Cr3 Cu2 O8 Sb1 in R-3m
functional: PBE+U
lattice parameter a: 6.077 Å
lattice parameter c: 15.15 Å

Cd2 Hg1 Te3 in Imm2
functional: PBE
E_form: -0.4 eV atom⁻¹

Cl3 Ge2 Mg2 N3 in R3, +1.2% biaxial strain in the (10-10) plane
functional: PBEsol
remark: doubtful
hole eff. mass (directional harmonic avg.): 0.884 m_e

Re2S3Se in Pm
functional: vdW-DF2
DOS within ~0.2 eV of E_F: 0.285 states/eV per atom

Cs2 I6 Sn1 in Fm-3m
functional: LDA
remark: doubtful: the gap is so narrow that the bands may be crossed or inverted
calculated band gap: 0.1 eV

cristobalite-like GeSe2 in I-42d
functional: rev-vdW-DF2
ρ_calc: 4.725 g/cm3
average nearest-neighbor distance: 2.400 Å
lattice parameter a: 5.713 Å
lattice parameter c: 9.931 Å
shortest interatomic distance involving Ge: 2.400 Å
observed: a = 5.731, c = 9.691 Å (powder X-ray diffraction); GeSe2 (orthorhombic): density = 4.345 g/cm³

Co2 Mg1 O3 in Imm2
functional: PBEsol
remark: not the ground state
total magnetic moment per atom: 1.0 μB per atom

Ga in Cmce, -1.2% biaxial strain in the (001) plane
functional: SevenNet-0 (machine-learned potential)
remark: doubtful: it relaxed to a cell whose proportions differ from the given one's by over 8%
E(ε) − E(0): 0.670 meV per atom
avg. in-plane stress (+ = tension): -0.459 GPa

Mg1 Mn1 Te2 in P-3m1
functional: PBE
remark: not the ground state
volume per atom: 26 Å^3/atom

CdZn4S3Se2 in R3m
functional: PET-MAD-S 1.6 (machine-learned potential)
C44: 22.04 GPa
ν_VRH: 0.320
longitudinal sound speed in the polycrystalline material: 4.600 km s⁻¹
v_t (polycrystal): 2.366 km s⁻¹
θ_D from elastic constants: 281.7 K

fcc Cu
functional: PBEsol
DOS within ~0.2 eV of E_F: 0.298 states/eV per atom
mean magnitude of the group velocity on the Fermi surface: 10.94 10⁵ m/s
ħω_p (directional average): 9.070 eV
direction-averaged ρλ: 6.577 10⁻¹⁶ Ω m²
observed: plasma energy = 9.3 eV (bulk)

WTe2, sheet
functional: PBEsol
electron affinity: 3.5 eV

C1 P1 Re1 in Pmm2
functional: MACE-MPA-0 (machine-learned potential)
E_form: 0.5 eV atom⁻¹

Ba1 H4 Pb1 in P-6m2
functional: LDA
ρ_calc: 7.112 g/cm3
average nearest-neighbor distance: 2.447 Å
lattice parameter a: 4.142 Å
lattice parameter c: 5.478 Å
average of the 3 shortest interatomic distances from the Ba site: 2.391 Å

Ba1 O6 Pb1 Zr2 in P4/mmm
functional: PBE
bulk modulus K: 153 GPa

cubic BaSnO3
functional: PBE0@PBE
calculated band gap: 2.7 eV
observed: band gap = 3.1 eV (perovskite)